We ran r²SCAN on SrLaAuSi3 (strontium lanthanum gold silicide) in Fmmm and found that its N_4d(EF) of Sr in states/(eV·Sr atom) is 0.62, its N_5d(EF) of La in states/(eV·La atom) is 0.91, its N_4f(EF) of La in states/(eV·La atom) is 0.082, its N_5d(EF) of Au in states/(eV·Au atom) is 0.062 and its N_3p(EF) of Si in states/(eV·Si atom) is 0.16.
When HfTaN2 (hafnium tantalum nitride) in Pbcm is calculated with r²SCAN, the spectral position of the reflectivity minimum is 610 nm and the reflectance at the dip is 29 %.
We ran r²SCAN on SrAu3Ge (strontium gold germanide) in P4/nmm and found that its magnitude of the Ge quadrupole coupling constant is 16.0 MHz and its highest NQR transition frequency for Ge is 2.66 MHz.
We ran r²SCAN on K3TaO4 (potassium tantalum oxide) in Fmm2 and found that its E_f is -2.42 eV atom⁻¹.
We ran HSE06 on BaPdSi (barium palladium silicide) in P21/c and found that its calculated energy band gap is 0.00 eV.
When intermetallic Y2ZrIr2In3 in Amm2 is calculated with r²SCAN, the modulus of rigidity is 40.9 GPa, the Young's modulus is 108 GPa, the Poisson ratio (ν) is 0.32, the density is 9.42 g/cm3, the bulk modulus of elasticity is 99.9 GPa and the universal anisotropy factor AU is 0.93.
We ran r²SCAN on tetragonal cesium azide in I4/mcm and found that its modulus of rigidity is 6.3 GPa, its Young's modulus is 17.0 GPa, its Poisson ratio (ν) is 0.34, its density is 3.32 g/cm3, its bulk modulus of elasticity is 17.8 GPa and its universal anisotropy factor AU is 0.23. Experiment gives it a density of 3.5 g/cm³ (approximate) and a bulk modulus of 18 GPa (powder, 295 K, synchrotron XRD in a diamond anvil cell).
We ran r²SCAN on intermetallic Rh3Cu7 in C2/m and found that its ⟨V_Bader⟩(Rh) is 15.3 Å³ and its ⟨V_Bader⟩(Cu) is 11.0 Å³.
When K2UZr2Te6 (potassium uranium zirconium telluride) in C2/m is calculated with r²SCAN+rVV10, the mean Bader charge on potassium atoms is 0.80 e, the mean Bader charge on uranium atoms is 1.68 e, the mean Bader charge on zirconium atoms is 1.73 e and the mean Bader charge on tellurium atoms is -1.12 e.
When intermetallic YNi12 in I4/mmm is calculated with r²SCAN, the N_4d(EF) of Y in states/(eV·Y atom) is 0.25 and the N_3d(EF) of Ni in states/(eV·Ni atom) is 1.47.
We ran r²SCAN+rVV10 shifted to the HSE06 gap on Na2PbCeSe4 (sodium lead cerium selenide) in P2/m and found that its static refractive index n(0) is 2.75, its electronic contribution to the dielectric constant is 7.55, its refractive index n (λ = 589 nm) is 3.05, its long-wavelength birefringence is 0.378, its optical anisotropy Δn (589 nm) is 0.434 and its E_onset (direct absorption, α = 1/μm) is 1.39 eV.
When KPaVO4 (potassium protactinium vanadium oxide) in Imma is calculated with r²SCAN+U, the magnitude of the V quadrupole coupling constant is 1.65 MHz and the highest NQR transition frequency for V is 0.344 MHz.
We ran r²SCAN on Li3Nd2PmSe6 (lithium neodymium promethium selenide) in C2/m and found that its ⟨V_Bader⟩(Li) is 4.2 Å³, its ⟨V_Bader⟩(Nd) is 19.6 Å³, its ⟨V_Bader⟩(Pm) is 19.0 Å³ and its ⟨V_Bader⟩(Se) is 37.9 Å³.
When intermetallic Ca2ScPd9 in P4/mmm is calculated with r²SCAN, the unscreened Drude plasma frequency ħω_p is 4.13 eV, the minimum principal-axis bare plasma energy ħω_p,min is 4.07 eV, the lowest-energy plasmon is 8.95 eV, the solar absorptance αs (opaque) is 46 %, the luminous transmittance of a 10 nm thick film is 23 % and the spectral width of the hyperbolic regime is 0.00 eV.
We ran r²SCAN+rVV10 shifted to the HSE06 gap on K2Cu2HgBr6 (potassium copper mercury bromide) in C2/m and found that its calculated E_onset − Eg is 0.26 eV, its E_onset (direct absorption, α = 10/μm) is 2.07 eV, its 589 nm absorption coefficient due to k-conserving transitions is 11 per μm and its ideal solar cell efficiency η (thickness L = 0.5 μm, direct absorption) is 25.1 %.
We ran r²SCAN+U+rVV10 shifted to the HSE06 gap on Mo2NCl7 in P-1 and found that its calculated E_onset − Eg is 0.16 eV, its E_onset (direct absorption, α = 10/μm) is 2.59 eV, its 589 nm absorption coefficient due to k-conserving transitions is 1.1 per μm and its ideal solar cell efficiency η (thickness L = 0.5 μm, direct absorption) is 23.5 %.